At the LDA level, InAlGa₂As₃Sb in Cm, No. 8 shows a V/N of 25.3 Å3/atom.
According to LDA, Mg3Al3Cd in Cm has a V/N of 18.7 Å3/atom.
According to PET-MAD-S 1.6 (machine-learned potential), In₅P₂As₃ in C2, No. 5 has a V/N of 27.3 Å3/atom.
According to PET-OMat-S (machine-learned potential), In₄Ga₃BAl₂Sb₁₀ in C2, No. 5 has a V/N of 31.1 Å3/atom.
According to r2SCAN, α-silver gallium oxide has a V/N of 12.0 Å3/atom. Measurements on AgGaO2 (Pna21) find a volume of 13.59 Å³/atom (293 K, diffraction).
At the PBEsol level, Co2ZrSi2 in I4/mmm shows a V/N of 13.2 Å3/atom.
According to PBE, SnGe₂CSi₈ in Cm, No. 8 has a V/N of 20.0 Å3/atom.
According to PET-MAD-S 1.6 (machine-learned potential), Cs₃RbF₄ in Pm3̄m, No. 221 has a V/N of 26.1 Å3/atom.
At the PET-OMat-S (machine-learned potential) level, ScIn₃C₃ in P6̄m2, No. 187 shows a V/N of 18.3 Å3/atom.
According to PET-OMAD-S (machine-learned potential), Ga3AlB2P6 in Cm has a V/N of 16.9 Å3/atom.
According to PBEsol, SnGeSi₂O₈ in P1, No. 1 has a V/N of 15.4 Å3/atom.
At the PBE level, SnPbS₂ in P4/mmm, No. 123 shows a V/N of 26.1 Å3/atom.
At the PBE level, Sc₂InGaAl₂N₆ in C2, No. 5 shows a V/N of 10.6 Å3/atom.
According to PBEsol, NbSiAs in P4/nmm, No. 129 has a V/N of 15.9 Å3/atom. Experimentally, NbSiAs (P4/nmm) has a volume of 16.04 Å³/atom (diffraction).
At the MACE-MPA-0 (machine-learned potential) level, cobalt monoboride (CoB) in Pnma, No. 62 shows a V/N of 7.8 Å3/atom. In experiments on it, the volume is 7.86 Å³/atom (diffraction).
At the PBEsol level, Al₂TaNbO₈ in Cm, No. 8 shows a V/N of 11.8 Å3/atom.
According to PBE, TaRuNiAl in P4mm has a V/N of 14.2 Å3/atom.
At the PBEsol level, Al₉In₃S₁₄ in Pm, No. 6 shows a V/N of 19.3 Å3/atom.
At the PET-OMAD-S (machine-learned potential) level, In₂AlP₃ in Imm2, No. 44 shows a V/N of 23.6 Å3/atom.
According to r2SCAN, Zn4SeS3 in Cm has a V/N of 20.2 Å3/atom.
According to PET-OMAD-S (machine-learned potential), SiGe in Pm, No. 6 has a V/N of 21.2 Å3/atom.
According to PET-OMat-S (machine-learned potential), fluorite-type cobalt disilicide has a V/N of 12.8 Å3/atom. Measurements on it find a volume of 12.87 Å³/atom (diffraction).
According to PBE+rVV10L, Sc₄AlInN₆ in Cmmm, No. 65 has a V/N of 11.3 Å3/atom.
At the SevenNet-0 (machine-learned potential) level, lithium gallium sulfide (LiGaS₂) in I4̄2d, No. 122 shows a V/N of 20.5 Å3/atom. Experiment gives LiGaS2 (Pna21) a volume of 20.01 Å³/atom (diffraction).